First-principles data

| crystal | space group | case | functional | remark | result | expt. |
|---|---|---|---|---|---|---|
| LaInN₂ | P4/mmm, tetragonal | at 6 GPa | DFT (r2SCAN) | - | lattice parameter a 3.533 Å; length of lattice vector c 4.926 Å; ρ 7.610 g/cm3; average nearest-neighbor distance 2.463 Å; d_min(In–first shell) 2.463 Å; longest In–X distance (X = first-shell neighbor) 2.498 Å | - |
| Be₅Pd | F4̄3m, cubic | ε_biax = +1% in the (110) plane | r2SCAN+rVV10 | - | near-Fermi-level density of states (DOS, window half-width ≈ 0.2 eV) 0.146 states/eV per atom | - |
| W₂Se₃Te | - | free-standing 2D crystal, both in-plane lattice constants changed by +1.6% | r2SCAN+SOC | doubtful | E_vac − E_CBM 3.7 eV | - |
| InGa4As2Sb3 | R3m | - | DFT-PBEsol | - | lattice parameter a 4.260 Å; length of lattice vector c 52.16 Å; ρ 5.524 g/cm3; average nearest-neighbor distance 2.549 Å; d_min(In–first shell) 2.623 Å; longest In–X distance (X = first-shell neighbor) 2.820 Å | - |
| PtNiGe₂ | Pmc2₁, orthorhombic | - | DFT (r2SCAN) | - | cell volume per atom 15 Å³ per atom | - |
| 1T-TiSe₂ | P3̄m1, trigonal | ε_biax = -1% in the (0001) plane | rev-vdW-DF2 | - | cell volume per atom 21 Å³ per atom | unstrained TiSe2 (P-3m1): volume = 21.60 Å³/atom (diffraction) |
| λ-MnO₂ | - | - | hybrid DFT (HSE06) | not the ground state | computed VBM–CBM gap 3.0 eV | MnO2 (P42/mnm): band gap = 0.26 eV (powder) |
| Mg3PAs | Cmme | -1% biaxial strain in the (100) plane | DFT-PBE | - | longest As–X distance (X = first-shell neighbor) 2.689 Å; strain perpendicular to the (100) plane 0.577 % | - |
| Li4BaMgSi2 | Pmm2 | -2.4% biaxial strain in the (100) plane | DFT (LDA) | - | cell volume per atom 19 Å³ per atom | - |
| Sn₂SSe₃ | C2/m, monoclinic | ε_biax = -1% in the (100) plane | PBE+D3(BJ) | - | cell volume per atom 25 Å³ per atom | - |
| CuPt-ordered Ga₂PAs | R3m, rhombohedral | uniaxial [0001] strain of -1.5% | DFT-PBE | without LO-TO splitting | ω_max(Γ) 346 cm-1 | - |
| PbSnI₄ | R3̄m, rhombohedral | - | optB88-vdW | - | effective mass of electrons 0.36 mₑ | - |
| SnCSi2O8 | C2 | +3% biaxial strain in the (010) plane, other dimensions held | HSE06@PBE | - | computed direct gap E_g,dir 4.723 eV | - |
| AgAlSSe | R3m, rhombohedral | ε_biax = +1.5% in the (0001) plane | PET-OMAD-S+D3(BJ) (machine-learned potential) | - | strain energy 2.493 meV per atom; mean in-plane stress (negative in compression) 1.383 GPa | - |
| GeSn₂N₄ | P2₁/m, monoclinic | [001] axis strained by +2%, remaining dimensions unchanged | DFT-PBEsol | - | strain energy 3.454 meV per atom; uniaxial tensile stress (negative in compression) 3.843 GPa | - |
| Ti₃Ge | Pm3̄n, cubic | - | DFT (r2SCAN) | - | ρ 5.618 g/cm3; average nearest-neighbor distance 2.593 Å; lattice parameter a 5.037 Å; average Ti-site bond length (14 nearest neighbors) 2.927 Å | - |
| WReS₄ | P6̄m2, hexagonal | - | r2SCAN+D3(BJ) | - | near-Fermi-level density of states (DOS, window half-width ≈ 0.2 eV) 0.565 states/eV per atom | - |
| Pb2TiSnO6 | Pmm2 | - | MACE-MPA-0 (machine-learned potential) | - | frequency of the lowest Γ-point optical mode (negative values denote imaginary frequencies) -40.80 cm-1 | - |
| K2WCl6 | Fm-3m | - | DFT-PBE | - | near-Fermi-level density of states (DOS, window half-width ≈ 0.2 eV) 1.080 states/eV per atom | - |
| Zr5CN4 | R-3m | +1.6% biaxial strain in the (10-10) plane | DFT-PBEsol | - | lattice parameter a 3.224 Å; length of lattice vector c 40.20 Å; ρ 7.119 g/cm3; average nearest-neighbor distance 2.280 Å; d_min(C–first shell) 2.289 Å; longest C–X distance (X = first-shell neighbor) 2.309 Å | - |
| CsPbBr₃ | Amm2, orthorhombic | - | PET-OMAD-S (machine-learned potential) | - | ΔE_f -1.4 eV/atom | - |
| zincblende BeSe | - | [111] axis strained by -3.6%, remaining dimensions unchanged | GFN1-xTB (tight binding) | - | strain energy 14.98 meV per atom; uniaxial tensile stress (negative in compression) -8.063 GPa | - |
| rock-salt YSb | Fm-3m | on the lattice of YBi | AM05 | - | near-Fermi-level density of states (DOS, window half-width ≈ 0.2 eV) 0.146 states/eV per atom; shear modulus (VRH average) 34.03 GPa; Hill-averaged Young's modulus 83.84 GPa; elastic stiffness constant C11 126.3 GPa; elastic stiffness constant C12 15.05 GPa; elastic stiffness constant C44 24.21 GPa | - |
| Pt₄GeSi | Pmn2₁, orthorhombic | - | SevenNet-0 (machine-learned potential) | doubtful: it relaxed to a cell whose proportions differ from the given one's by over 8% | ΔE_f -0.5 eV/atom | - |
| ScBAs₂ | Cm, monoclinic | - | DFT (r2SCAN) | - | near-Fermi-level density of states (DOS, window half-width ≈ 0.4 eV) 0.222 states/eV per atom | - |
| Sc₂Ni₂SnS | R3m, rhombohedral | ε_biax = +1% in the (0001) plane | PET-OMat-S (machine-learned potential) | - | cell volume per atom 18 Å³ per atom | - |
| Ag₄Cr₃NiO₈ | P2/m, monoclinic | - | PBE+U | - | ΔE_f -1.4 eV/atom | - |
| NaY₃S₃TeSe | P6̄, hexagonal | - | revPBE | doubtful | effective mass of electrons 1.14 mₑ | - |
| Mn₃ZnN | Pm3̄m, cubic | - | DFT-PBE | - | computed VBM–CBM gap 0.0 eV | - |
| Ni₃CuAl₄ | P4/mmm, tetragonal | uniaxial [001] strain of +3% | DFT (LDA) | - | near-Fermi-level density of states (DOS, window half-width ≈ 0.2 eV) 0.315 states/eV per atom | - |
| orthorhombic InS | - | +3% shear, axes [100] and [001] | SevenNet-0 (machine-learned potential) | doubtful: it relaxed to a cell whose proportions differ from the given one's by over 8% | strain energy 0.732 meV per atom; shear stress τ 0.312 GPa | - |
| Cd₆S₃SeTe₂ | P3m1, trigonal | +3% biaxial strain parallel to (112̄0), zero out-of-plane strain | DFT (LDA) | - | average nearest-neighbor distance 2.610 Å; d_min(Se–first shell) 2.649 Å; longest Se–X distance (X = first-shell neighbor) 2.663 Å | - |